Calculated properties

1. ordered Hf₀.₇₅Ti₀.₂₅S₂ in P2/m: r2SCAN+D3(BJ) lattice constant a 5.819 Å, lattice constant b 7.144 Å, lattice constant c 6.181 Å
2. NbS₄W in P6̄m2, substitutional Br on the S site (next to 3 Nb), 1 out of 16: PBE+D3(BJ) lattice constant a 3.229 Å, lattice constant c 12.13 Å, mean distance from the doped site to its 3 nearest neighbours 2.646 Å, change in volume per atom 1.493 %
3. CWZr in P3m1: GGA-PBE lattice constant a 3.144 Å, lattice constant c 5.081 Å, density 10.96 g/cm³, mean distance to the nearest neighbour 2.198 Å, shortest distance between two atoms 2.154 Å
4. palladium disulfide (PdS₂) in Pbca: PBE+D3(BJ) lattice constant a 5.522 Å, lattice constant b 5.586 Å, lattice constant c 7.084 Å [expt.: a = 5.46, b = 5.541, c = 7.531 Å (powder, on the paper's own axes)]
5. tetrataenite (FeNi): GGA-PBEsol lattice constant a 2.469 Å, lattice constant c 3.534 Å, density 8.832 g/cm³, mean distance to the nearest neighbour 2.469 Å, mean distance from Fe to its 12 nearest neighbours 2.479 Å [expt.: a = 2.533, c = 3.582 Å (tetrataenite, X-ray diffraction); FeNi (tetrataenite, P4/mmm): density 8.275 g/cm³ (calculated from cell)]
6. Mn₅O₈ in C2/m, substitutional W on the Mn site (site 1 of 3), 1 out of 10: GGA-PBE lattice constant a 9.888 Å, lattice constant b 5.747 Å, lattice constant c 5.348 Å, mean distance from the doped site to its 5 nearest neighbours 1.896 Å, change in volume per atom 11.40 %
7. AgPt₂Zn in P4/mmm: GGA-PBEsol lattice constant a 3.955 Å, lattice constant c 3.820 Å
8. GaAl2N3 in P63mc, C substituting for N (next to 1 Al and 3 Ga), 16.7% C: GGA-PBE lattice constant a 3.151 Å, lattice constant c 15.67 Å, mean distance from the doped site to its 4 nearest neighbours 2.024 Å, change in volume per atom 1.951 %
9. Ge₂HfO₈Zr in I4̄: GGA-PBE lattice constant a 4.901 Å, lattice constant c 10.64 Å, density 7.054 g/cm³, mean distance to the nearest neighbour 1.853 Å, mean distance from Ge to its 4 nearest neighbours 1.795 Å
10. B₃CCr₃V in Amm2: GGA-PBEsol lattice constant a 5.765 Å, lattice constant b 2.934 Å, lattice constant c 7.732 Å, density 6.383 g/cm³, mean distance to the nearest neighbour 1.935 Å, shortest distance between two atoms 1.723 Å
11. orthorhombic gadolinium scandium oxide: GGA-PBE lattice constant a 5.774 Å, lattice constant b 8.015 Å, lattice constant c 5.510 Å, density 6.517 g/cm³, mean distance to the nearest neighbour 2.139 Å, mean distance from Sc to its 6 nearest neighbours 2.118 Å [expt.: a = 5.742, b = 7.926, c = 5.482 Å (diffraction, on the paper's own axes), density 6.638 g/cm³ (perovskite, from unit-cell volume)]
12. β-gallium monosulfide in P6₃/mmc, substitutional Ge on the Ga site, +0.8% (0001) epitaxial strain, dopant fraction 1/16: PBE+D3(BJ) lattice constant a 3.617 Å, lattice constant c 15.47 Å, mean distance from the doped site to its 4 nearest neighbours 2.450 Å, change in volume per atom 0.120 %
13. Ru₂Si₂Y in I4/mmm: GGA-PBEsol lattice constant a 4.137 Å, lattice constant c 9.498 Å [expt.: a = 4.158, c = 9.546 Å (ThCr2Si2-type body-centered tetragonal, quoted experimental structure)]
14. GaAl3P2As2 in Pm: r²SCAN lattice constant a 6.820 Å, lattice constant b 3.939 Å, lattice constant c 6.822 Å, β of the conventional cell 109.4 °
15. SnSi7C8 in Cm, N substituting for C (site 5 of 8), 6.25% N: r²SCAN lattice constant a 21.20 Å, lattice constant b 3.135 Å, lattice constant c 5.446 Å, mean distance from the doped site to its 4 nearest neighbours 1.980 Å, change in volume per atom -0.315 %
16. barium cadmium tantalate (Ba₃CdTa₂O₉) in P3̄m1, substitutional Mo on the Ta site, 1 out of 4: GGA-PBE lattice constant a 5.942 Å, lattice constant c 7.331 Å, mean distance from the doped site to its 6 nearest neighbours 2.003 Å, change in volume per atom -0.643 %
17. CsLaTe₃Zn in Cmcm, substitutional Al on the Zn site, 25% Al substitution: GGA-PBE lattice constant a 4.675 Å, lattice constant b 17.16 Å, lattice constant c 12.26 Å, mean distance from the doped site to its 4 nearest neighbours 2.703 Å, change in volume per atom 1.153 %
18. 4H-carborundum in P6₃mc, substitutional P on the C site (site 1 of 2), 1 out of 16: GGA-PBE lattice constant a 3.130 Å, lattice constant c 10.26 Å, mean distance from the doped site to its 4 nearest neighbours 2.178 Å, change in volume per atom 3.763 %
19. TiMoN in I41md: GGA-PBEsol lattice constant a 4.186 Å, lattice constant c 8.079 Å, density 7.405 g/cm³, mean distance to the nearest neighbour 2.036 Å, shortest distance between two atoms 2.028 Å
20. Hf₂N₄TiZr in P1̄, substitutional S on the N site (next to 3 Hf, 1 Ti and 2 Zr), 1 out of 16: r²SCAN lattice constant a 3.210 Å, lattice constant b 5.544 Å, lattice constant c 5.549 Å, mean distance from the doped site to its 6 nearest neighbours 2.449 Å, change in volume per atom 3.139 %
21. AlIn₂P₂Sb in P3m1, substitutional Ru on the In site (site 3 of 4), 1 out of 12: GGA-PBEsol lattice constant a 4.190 Å, lattice constant c 20.52 Å, mean distance from the doped site to its 4 nearest neighbours 2.259 Å, change in volume per atom -1.952 %
22. AlF3 in Cmcm: GGA-PBE lattice constant a 7.051 Å, lattice constant b 12.21 Å, lattice constant c 7.283 Å [expt.: a = 6.931, b = 12.002, c = 7.134 Å (diffraction, on the paper's own axes)]
23. alpha-trisilicon tetranitride, substitutional O on the N site (site 4 of 4), 1 out of 16: GGA-PBEsol lattice constant a 7.823 Å, lattice constant c 5.652 Å, mean distance from the doped site to its 3 nearest neighbours 1.810 Å, change in volume per atom 0.761 %
24. CdHgSSe in R3m, at a (0001) biaxial strain of -3%, indices referred to the ordered structure's axes: GGA-PBEsol lattice constant a 4.110 Å, lattice constant c 21.31 Å